DFT results

Within WC, γ-MnS (space group P63mc) (remark: not the ground state; doubtful: differences from other cells or methods may come from unequal k-meshes, smearings or other settings) is found to have a net magnetic moment μ of 2.41 μ_B/atom.
Within optB88-vdW, Cu3Ti (space group Pm-3m, #221) is found to have a formation enthalpy of 0.12 eV atom⁻¹.
Within rSCAN, Ba2LaO6Sb (space group R-3, #148) (-1% biaxial strain in the (0001) plane) is found to have a calculated energy band gap of 4.97 eV.
BiCuS (space group P1, #1) was studied in PET-OMat-S (machine-learned potential) (remark: without LO-TO splitting), where its highest-frequency Γ mode without LO–TO splitting equals 301 1/cm.
Within DFT (PBEsol), CGaV3 (space group Cmcm, #63) (at 3 GPa) is found to have a calculated energy band gap of 0.00 eV.
Within r2SCAN+D3(BJ), Sb3AsSe3 (space group R-3m) (on the lattice of Sb3AsTe3) is found to have a calculated energy band gap of 0.00 eV.
Within r2SCAN meta-GGA, BiMgPb2Sb (space group Cmc21, #36) is found to have a B_0 of 32 GPa.
Within MACE-MPA-0 (machine-learned potential), Cd2GeO4 (space group I4/mmm, #139) (remark: without LO-TO splitting) is found to have a highest-frequency Γ mode without LO–TO splitting of 661 1/cm.
CoCuPdPt (space group F-43m, #216) was studied in EAM (force field), where its lowest q = 0 optical phonon frequency ν_opt (minus sign if imaginary) equals 142.8 1/cm.
Within TM, AuPSn (space group C2, #5) is found to have a V/N of 21.7 A^3/atom.
Within WC, ordered MgZr0.5Ti0.5O3 (space group P4/mmm, #123) is found to have a m_e* of 0.28 mₑ.
Within DFT (PBEsol), Co4CuW (space group F-43m, #216) is found to have a formation enthalpy of 0.07 eV atom⁻¹.
Within DFT (PBEsol), Nb11Ru (space group Immm, #71) (+1.5% uniaxial strain along [010]) is found to have a density of electronic states g(E) within roughly 0.4 eV on either side of the Fermi level of 1.094 states/eV per atom, a strain energy E_s of 2.293 meV per atom and a σ_uniaxial (tensile > 0) of 3.232 GPa.
Within optB86b-vdW, B2GeNb4Se (space group P-6m2, #187) (on the lattice of Nb4B2SnSe) is found to have a calculated energy band gap of 0.00 eV.
Within HSE06 hybrid DFT, PtAl4Sn (space group P4/mmm) is found to have a calculated energy band gap of 0.00 eV.
Within r2SCAN meta-GGA, CrF7Na2Ni (space group Imma, #74) is found to have a highest spin magnetic moment among all atomic sites of 2.883 μB.
Within DFT (PBEsol), MnOTe2Y (space group C2/m, #12) is found to have an average distance from the Y site to its 3 nearest neighbors of 2.235 Å.
Ba2Cu2BiAs (space group P-6m2) was studied in SevenNet-l3i5 (machine-learned potential), where its V/N equals 28.4 A^3/atom.
MnPt2Zr (space group Pmmm, #47) (+1% biaxial strain in the (001) plane) was studied in DFT (PBEsol) (remark: not the ground state), where its longest Zr–X distance (X = first-shell neighbor) equals 2.834 Å and its lattice strain Δd/d_0 of the (001) planes equals -0.925 %.
Sc6ZrTiO2 (space group Cm) (on the lattice of Sc6HfZrO2) was studied in DFT (PBEsol), where its density of electronic states g(E) within roughly 0.2 eV on either side of the Fermi level equals 1.183 states/eV per atom, its polycrystalline shear modulus in the Voigt-Reuss-Hill approximation equals 48.06 GPa, its E_Hill equals 121.1 GPa, its polycrystalline Poisson's ratio ν (Hill average) equals 0.260, its polycrystalline longitudinal sound velocity equals 6.091 km s⁻¹ and its S-wave velocity of the polycrystalline material equals 3.471 km s⁻¹.
Within HSE06 hybrid DFT, CdO8SrW2 (space group I-4, #82) is found to have a calculated energy band gap of 4.57 eV.
CaO6PbTe (space group P312, #149) (on the lattice of SrPbTeO6) was studied in DFT-LDA, where its directionally averaged hole effective mass (harmonic mean) equals 4.580 mₑ.
Within PET-OMAD-S (machine-learned potential), AsAuCa (space group P-6m2, #187) is found to have a formation enthalpy of -0.83 eV atom⁻¹.
Within DFT (PBEsol), V4AuAlSi2 (space group P-6m2) is found to have a density of electronic states g(E) within roughly 0.2 eV on either side of the Fermi level of 0.779 states/eV per atom, a polycrystalline shear modulus in the Voigt-Reuss-Hill approximation of 42.08 GPa, an E_Hill of 114.6 GPa, a C11 of 157.2 GPa, a C12 of 117.0 GPa and a C13 of 125.9 GPa.
Within PET-OMat-S (machine-learned potential), Pu2Pt2In (space group P4/mbm) (remark: not the ground state) is found to have a lowest q = 0 optical phonon frequency ν_opt (minus sign if imaginary) of 50.42 1/cm.
CrMoO6V2 (space group R3, #146) was studied in MS0 (remark: doubtful), where its density of electronic states g(E) within roughly 0.2 eV on either side of the Fermi level equals 0.583 states/eV per atom, its spin polarization around the Fermi energy equals 0.24 % and its highest spin magnetic moment among all atomic sites equals 2.610 μB.
Within SevenNet-l3i5 (machine-learned potential), Ge6MoTi2 (space group C222, #21) (-1% biaxial strain in the (001) plane) is found to have a V/N of 15.8 A^3/atom.
Within DFT-LDA, Co3IrTaTi (space group R3m, #160) (remark: doubtful: it includes the strain energy of another functional's geometry) is found to have a formation enthalpy of -0.39 eV atom⁻¹.
Within HSEsol, Al2Mn3Si (space group Cmmm, #65) is found to have a density of electronic states g(E) within roughly 0.2 eV on either side of the Fermi level of 0.428 states/eV per atom, a spin polarization around the Fermi energy of -35.59 % and a highest spin magnetic moment among all atomic sites of 3.215 μB.
As measured, Hf3S5Se (alloy, P-3m1) has a band gap of 1.73 eV (300 K, optical absorption edge). Within PBEsol0, Hf3S5Se (space group Cm) is found to have a calculated energy band gap of 2.25 eV.
Ruddlesden–Popper O7Sr3V2 (space group I4/mmm, #139) (at 3 GPa) was studied in MS-B86bl, where its density of electronic states g(E) within roughly 0.4 eV on either side of the Fermi level equals 0.324 states/eV per atom, its spin polarization around the Fermi energy equals 89.02 % and its highest spin magnetic moment among all atomic sites equals 1.005 μB.
ordered Mg0.2Cd0.4Zn0.4O (space group P1, #1) (-1% biaxial strain in the (001) plane) was studied in r2SCAN meta-GGA, where its longest Zn–X distance (X = first-shell neighbor) equals 2.000 Å and its lattice strain Δd/d_0 of the (001) planes equals 1.704 %.